How well do first-principles methods describe Ba3SmInS6 (R-3c)?

Lattice constant a: calculated: DFT-PBEsol 11.95 Å | lab: 12.063 Å (K4CdCl6 type); 12.063 Å (153 K, diffraction)
Volume: calculated: r2SCAN+rVV10 26.8 Å³/atom | lab: 26.45 Å³/atom (153 K, diffraction)
Lattice constant c: calculated: DFT-PBEsol 13.89 Å | lab: 13.853 Å (153 K, diffraction)